{"formula": "NaGd3As2S2", "sg": "R-3m", "xc": "r2SCAN+rVV10", "formation energy [eV per atom]": -1.9}
{"formula": "NaLuW2O8", "sg": "P-3m1", "xc": "r²SCAN", "magnetic moment [μB per atom]": 0.0}
{"formula": "BaHgGe", "sg": "P63/mmc", "xc": "r²SCAN", "density [g/cm³]": 7.47, "energy above competing phases [meV/atom]": -14, "cohesive energy [eV/atom]": 2.75, "states at Fermi level [per eV per atom]": 0.13}
{"formula": "RbLaSe2", "sg": "R-3m", "xc": "HSEsol", "calculated least direct gap [eV]": 3.30, "density [g/cm³]": 4.79, "energy above competing phases [meV/atom]": -130}
{"formula": "Co2SiO4", "sg": "Imma", "xc": "r2SCAN+U", "calculated least direct gap [eV]": 2.72}
{"formula": "BaYFe2O6", "sg": "Pc", "xc": "r²SCAN", "formation energy [eV per atom]": -2.5}
{"formula": "K4BeP2", "sg": "R-3m", "xc": "HSE06", "volume [Å³ per atom]": 32, "experiment": "volume = 32.36 Å³/atom (diffraction)"}
{"formula": "PdSn2", "sg": "Fm-3m", "xc": "r²SCAN", "magnetic moment [μB per atom]": 0.0}
{"formula": "CaRu4Ge4Sb2", "sg": "I-42m", "case": "no spin", "xc": "r²SCAN", "volume [Å³ per atom]": 19}
{"formula": "SmRu5", "sg": "P6/mmm", "xc": "PBE", "density [g/cm³]": 10.62, "energy above competing phases [meV/atom]": 271, "states at Fermi level [per eV per atom]": 2.04}
{"formula": "GdCuSi", "sg": "P63/mmc", "xc": "r²SCAN", "volume [Å³ per atom]": 19}
{"formula": "CsAlGeSi4", "sg": "Ama2", "xc": "r²SCAN", "shear modulus [GPa]": 37, "Young's modulus [GPa]": 94}
{"formula": "Ba2ZrSnO6", "sg": "Fm-3m", "xc": "HSEsol", "calculated band gap [eV]": 6.2, "experiment": "BaZr0.5Sn0.5O3 (alloy, Pm-3m): band gap = 4.2 eV (UV-vis diffuse reflectance at room temperature)"}
{"formula": "NdPt3Si2", "sg": "Imma", "xc": "r²SCAN", "remark": "4f moments left out", "largest atomic moment [μB]": 0.14, "magnetisation [T]": 0.03, "size of the spin polarisation at Fermi level [%]": 5, "lead of parallel spins over the best other order [meV per magnetic atom]": 11}
{"formula": "Ba2Rh3CuP4", "sg": "C222", "xc": "r²SCAN", "volume [Å³ per atom]": 20}
{"formula": "W2Fe5Al3", "sg": "I4/m", "xc": "r²SCAN", "density [g/cm³]": 9.90, "cohesive energy [eV/atom]": 5.10, "states at Fermi level [per eV per atom]": 0.22}